DFT results

RuZrNbN2 (space group R3m), -3% uniaxial strain along [0001], other dimensions held
functional: optB86b-vdW
mean density of states in a window of roughly ±0.2 eV centred on E_F: 0.594 states/eV per atom

CSe2 (space group P-3m1)
functional: LAK
remark: doubtful: it includes the strain energy of another functional's geometry
formation energy per atom: 1.7 eV per atom

wurtzite GaAs (space group P63mc)
functional: r2SCAN
onset of the high-absorption region (α ≥ 10/μm): 2.386 eV
reflectance R at λ = 589 nm: 34.72 %
refractive index at 589 nm: 3.853
extinction coefficient κ (λ = 589 nm): 0.244
refractive index at 193 nm: 1.357
extinction coefficient κ (λ = 193 nm): 2.845
expt.: GaAs (cubic -43m, F-43m): refractive index 3.6

InGa5Te3Se3 (space group Cm)
functional: r2SCAN+D3(BJ)
average electron effective mass: 0.26 m0

RbLi2AsCl6 (space group R-3)
functional: SevenNet-l3i5 (machine-learned potential)
stiffness matrix element C44: 4.15 GPa
Poisson's ratio (Hill): 0.305
longitudinal sound velocity v_l (polycrystalline): 3.199 km/s
transverse sound velocity v_t of the polycrystalline aggregate: 1.694 km/s
Θ_D (elastic): 184.4 K

Ti3RuCoCu (space group I4/mmm), I4/mmm atomic arrangement with 80% mixed pairs
functional: r2SCAN
remark: doubtful: it includes the strain energy of another functional's geometry
relative energy vs. P4mm ordering: -26.96 meV per atom

Sc7BiO4Se8 (space group I4mm)
functional: SevenNet-l3i5 (machine-learned potential)
cell volume per atom: 20 Å³ per atom

wolframite-type InVO4 (space group P2/c), +2.4% biaxial strain parallel to (001)
functional: PET-OMAD-S (machine-learned potential)
cell volume per atom: 11 Å³ per atom
expt.: unstrained InVO4 (Cmcm): volume 13.53 Å³/atom (diffraction)

CoCu4 (space group P42/m)
functional: EAM (force field)
stiffness matrix element C44: 83.48 GPa
Poisson's ratio (Hill): 0.321
longitudinal sound velocity v_l (polycrystalline): 4.784 km/s
transverse sound velocity v_t of the polycrystalline aggregate: 2.459 km/s
Θ_D (elastic): 361.2 K

Ti3Co4Cu (space group R-3m)
functional: PET-OMat-S (machine-learned potential)
cell volume per atom: 12 Å³ per atom

La8Cu2Ag (space group C2/m), -0.8% biaxial strain parallel to (010)
functional: PBEsol
mean density of states in a window of roughly ±0.4 eV centred on E_F: 1.098 states/eV per atom
strain energy: 0.729 meV per atom
average in-plane stress (σ_xx + σ_yy)/2 (tensile > 0): -0.491 GPa

Rb2UO4 (space group Cmmm)
functional: AM05
remark: doubtful
average electron effective mass: 6.78 m0

ScGe3O6H3 (space group R3m), under 6 GPa pressure
functional: PET-OMAD-S (machine-learned potential)
cell volume per atom: 12 Å³ per atom

RhNi4 (space group I4/mmm)
functional: PBEsol
remark: doubtful: the k-mesh, or the interpolation on it, may be too coarse
MAE (positive for easy axis): 0.012 meV per atom
K_MCA (> 0 for an easy axis): 0.175 MJ/m³

TiIr2B4 (space group Immm)
functional: PBEsol+DMFT
long-time d-shell moment in the paramagnet (maximum over sites): 0.085 Bohr magnetons
largest instantaneous d-shell moment m_inst: 1.559 Bohr magnetons
quasiparticle mass enhancement factor m*/m_b: 1.047

FeIr2Al4 (space group I4/mmm), lattice fixed to that of FeCo2Al4
functional: MACE-MPA-0 (machine-learned potential)
Hill shear modulus: 144.4 GPa
Young's modulus (Voigt–Reuss–Hill average): 376.0 GPa
stiffness matrix element C11: 465.2 GPa
stiffness matrix element C12: 240.4 GPa
stiffness matrix element C13: 229.1 GPa
stiffness matrix element C33: 526.0 GPa

YFeIn5 (space group P4/mmm)
functional: r2SCAN
formation energy per atom: -0.3 eV per atom

ordered RbZn0.5Hg0.5F3 (space group Fm-3m)
functional: LDA
formation energy per atom: -2.5 eV per atom

PrAgAl3 (space group I4mm), under biaxial strain of +1.5% in the (100) plane, other dimensions fixed
functional: PBEsol
magnetic moment: 0.4 μ_B/atom

BaCa2NP (space group P4/mmm)
functional: PBEsol+D3(BJ)
calculated electronic band gap: 0.0 eV

Ni3GeS2 (space group P63/mmc)
functional: BEEF-vdW
cell volume per atom: 16 Å³ per atom

A15 Mo3Pt (space group Pm-3n)
functional: LDA
formation energy per atom: -0.1 eV per atom

Ca2ScBiO6 (space group R-3)
functional: TPSS
cell volume per atom: 14 Å³ per atom

AuCu2GaS4 (space group C2)
functional: HSE06
calculated electronic band gap: 0.0 eV

ordered Mg0.5Zn0.5O (space group C2/m)
functional: PET-MAD-S 1.6 (machine-learned potential)
cell volume per atom: 10 Å³ per atom

InLiO2 (space group P63/mmc)
functional: AM05
lowest ω_opt(Γ) (< 0 if imaginary): -120.5 cm-1

AlSb2Se (space group P-1)
functional: MGGAC
calculated electronic band gap: 0.0 eV

CoPtNi3Al3 (space group P4mm)
functional: r2SCAN
stiffness matrix element C33: 225.5 GPa
stiffness matrix element C44: 143.7 GPa
Poisson's ratio (Hill): 0.332
longitudinal sound velocity v_l (polycrystalline): 5.785 km/s
transverse sound velocity v_t of the polycrystalline aggregate: 2.899 km/s
Θ_D (elastic): 424.5 K

Co3Cu5 (space group Pmm2)
functional: HSE06
cell volume per atom: 12 Å³ per atom

C10H12N2O8Se2 (space group P-1)
functional: HSE06+D3
calculated minimum direct energy gap: 5.321 eV

Li2SnF6 (space group R3)
functional: PBEsol
formation energy per atom: -2.7 eV per atom

RuAg2Cu3 (space group P3m1)
functional: r2SCAN
remark: doubtful
spin polarization P close to the Fermi level: -9.25 %